First-principles data

With PBEsol, we obtain for HgIn5 (P-6m2, no. 187) a V/N of 25.2 A^3/atom.
With PET-OMAD-S (machine-learned potential), we obtain for ZrTiSi4 (F222, no. 22) (+0.8% biaxial strain in the (001) plane) an energy difference ΔE with respect to the unstrained lattice of 1.523 meV/atom and an avg. in-plane stress (+ = tension) of 2.007 GPa.
With PBEsol, we obtain for TiAl3N4 (Pm, no. 6) a V/N of 10.9 A^3/atom.
With HSE06@PBE, we obtain for InGa4AlAs6 (P3m1, no. 156) a computed band-gap energy of 0.99 eV.
Calculations on Mg2GeSiO6 (R3, no. 146) with PBEsol yield a computed smallest direct gap of 4.388 eV.
Experiment gives Au3In (Pmmn) a volume of 17.98 Å³/atom (diffraction). With r2SCAN, we obtain for Au3In (Pm-3m) a V/N of 18.4 A^3/atom.
Calculations on TiW (Cmmm) with LDA yield a DOS within ~0.2 eV of EF of 1.364 states/eV per atom and a Fermi-surface average of vF of 4.161 10⁵ m/s.
Calculations on ZrFeH2 (Cmmm, no. 65) with PET-OMat-S (machine-learned potential) yield an E_f of -0.24 eV/atom.